Calculated properties

[HSE] cadmium antimonide CdSb₂ in I4₁22 (remark: without LO-TO splitting): highest optical phonon frequency at Γ = 183 cm-1
[MACE-MPA-0 (machine-learned potential)] magnesium cadmium zinc oxide Mg₂CdZn₂O₅ in I4̄m2: minimum optical phonon frequency ω_min at the Γ point (imaginary modes negative) = 65.41 cm-1
[MACE-MPA-0 (machine-learned potential)] ZnSiPSb in Cc: Θ_D (elastic) = 303.1 K
[HSE] Tl3SO4F in P-43m, on the lattice of Cs3SO4F: calculated E_g^dir = 3.949 eV
[GGA-PBEsol] barium ruthenium nitride BaRuN in P4₂/mmc: stiffness matrix element C33 = 119.6 GPa, stiffness matrix element C44 = 29.48 GPa, Hill-averaged Poisson ratio = 0.305, polycrystalline longitudinal sound velocity = 4.910 km s⁻¹, shear sound speed (polycrystalline) = 2.602 km s⁻¹, Θ_D (elastic) = 317.7 K
[DFT-LDA] calcium palladium silicide CaPdSi in P4/nmm: volume = 19.3 Å3/atom
[r²SCAN] Ba3Zn2Sb4 in C2/m: volume = 33.7 Å3/atom
[HISS] ε-Ag₃Sn: volume = 19.0 Å3/atom; vs experimental value: volume = 18.49 Å³/atom (diffraction)
[HSE03] magnesium molybdenum nitride MgMoN₂ in P6₃/mmc, (112̄0)-plane biaxial strain: +0.8%: calculated E_g^dir = 2.155 eV
[TM] lithium indium disulfide (LiInS₂) in R3̄m: volume = 18.3 Å3/atom; vs experimental value: LiInS2 (Pna21): volume = 22.43 Å³/atom (diffraction)
[r2SCAN+SOC] zirconium oxide Zr₂O in Pnnm: volume = 15.9 Å3/atom
[GGA-PBEsol] calcium difluoride (CaF₂) in Fm3̄m, -1.5% [110] uniaxial strain: calculated E_g^dir = 7.513 eV; vs experimental value: unstrained CaF2 (Fm-3m): smallest direct gap = 12.1 eV (far-UV reflectance)
[r²SCAN] VTiSiC₃ in P3m1, under +3.6% shear between [112̄0] and [11̄00]: minimum optical phonon frequency ω_min at the Γ point (imaginary modes negative) = 106.2 cm-1
[rVV10] Ta₂Sn₂S₇Se in P3m1, -0.75% [112̄0] uniaxial strain: volume = 22.1 Å3/atom
[PBEsol+SOC] barium strontium silver phosphide BaSrAg₂P₂ in P3̄m1, (0001) biaxial strain, ε_∥ = -3.6%, ε_⊥ = 0 (remark: without LO-TO splitting): highest optical phonon frequency at Γ = 300 cm-1
[AM05] NiAg intermetallic in R3̄m (remark: doubtful): magnetic moment per atom = 0.25 μB per atom